| crystal | space group | system | theory | remark | result | experimental value |
|---|---|---|---|---|---|---|
| InGaNSb | R3m | (11-20) surface, 7.8 Å film | PW91 | - | surface energy 0.30 J/m² | - |
| Ti3NbC2 | Imm2 | Ta_Ti (site 2 of 3), 16.7% Ta | r2SCAN | - | lattice parameter a 6.135 Å; b-axis length 6.175 Å; cell parameter along the c axis 8.559 Å; avg. dopant–NN distance (3 neighbors) 2.144 Å; lattice volume change on a per-atom basis 0.073 % | - |
| Fe6AsP2 | P-6 | - | revPBE | - | magnetization M 1.03 μ_B/atom | - |
| HfNb2TiC4 | C2/m | (010) surface, 7.9 Å film | PBEsol | - | workfunction 3.79 eV | - |
| Sb2SeTe2 | R3m | sheet, 2 layers | PBE+D3(BJ) | - | energy of cleavage 0.50 J/m² | - |
| HfTiN | Cmmm | V_N^{0} (next to 2 Hf and 4 Ti), 24-atom cell | PBE | - | density of states N(E) averaged over approximately EF ± 0.4 eV 0.563 states/eV per atom | - |
| ordered Hf0.75Zr0.25O2 | I-42m | V_Hf^{0} (site 1 of 2), 24-atom cell, from the pure elements | PBEsol | - | defect formation energy 17.04 eV | - |
| full-Heusler TiFe2Sn | - | (110) surface plane, 6.3 Å film | PBEsol | doubtful | density of states N(E) averaged over approximately EF ± 0.2 eV 1.394 states/eV per atom | - |
| galena (lead monosulfide) | - | (001) surface plane, 5.9 Å film | LAK | - | ionisation energy 4.53 eV | PbS (Fm-3m): ionisation energy 5 eV (photoemission threshold) |
| RbCl (rubidium chloride) | Cmmm | Se_Cl, under -1.2% of biaxial strain in the (110) plane, 1 in 16 | PBEsol | doubtful | largest atomic spin magnetic moment 0.703 μ_B | - |
| ordered Sc0.75In0.25N | C2/m | - | PBE | - | average high-frequency dielectric constant 9.675; isotropically averaged refractive index n(λ → ∞) 3.111 | - |
| Sc3SbTe6 | - | sheet | PBE | - | ionisation energy 5.45 eV | - |
| AgCuNiSn | F-43m | - | PBEsol | - | calculated energy gap 0.00 eV | - |
| HfSSe | P3m1 | sheet, 5 layers | PBE+D3(BJ) | - | energy of cleavage 0.45 J/m² | - |
| Na2AgAs | Cmcm | - | PBE | - | volume per atom 23.4 A^3/atom | Na2AgAs (C2221): volume 22.60 Å³/atom (diffraction) |
| ordered In0.5Ga0.5Se | P4/mmm | - | PBEsol+D3(BJ) | - | calculated energy gap 0.00 eV | - |